Task: estimate the HSE06 result for cassiterite (tin dioxide).
Answer: computed band-gap energy 2.66 eV
In the lab, SnO2 (P42/mnm) shows a band gap of 3.8 eV (rutile, powder, UV-vis-NIR diffuse reflectance).

Task: estimate the r²SCAN result for trigonal Cd6SSe3Te2 (P3m1).
Answer: formation energy per atom -0.67 eV/atom

Q: What does PBEsol give for monoclinic Zr3GeO8 (C2/m) (keeping the Sn3GeO8 lattice)?
A: The computed band-gap energy is 2.40 eV.

Q: What does LDA give for trigonal HfSSe (P3m1)?
A: The lowest q = 0 optical phonon frequency ν_opt (minus sign if imaginary) is 110.0 cm-1.

Task: estimate the PBE+U result for orthorhombic LaCo2Bi2O7 (Cmc2_1).
Answer: unit-cell edge length a 20.32 Å, b-axis lattice constant 5.422 Å and lattice parameter c 5.988 Å

Q: What does PET-MAD-S 1.6 (machine-learned potential) give for trigonal MgZnO2 (P3m1) (uniaxial [0001] strain of -3%)?
A: The strain energy Es is 2.932 meV/atom and the uniaxial stress (tension positive) is -2.388 GPa.

Q: What does PBE+D3(BJ) give for rocksalt zinc oxide (Fm-3m) (+3% biaxial strain parallel to (001))?
A: The V/N is 10.2 A^3/atom.
Experiment gives unstrained ZnO (P63mc) a volume of 11.90 Å³/atom (298 K, diffraction).

Q: What does HSE06 give for cubic strontium titanate (Pm-3m) ((001)-plane biaxial strain: +2%, cell clamped out of plane)?
A: The computed band-gap energy is 3.21 eV.
Measurements on unstrained SrTiO3 (cubic perovskite, Pm-3m) find a band gap of 3.2 eV.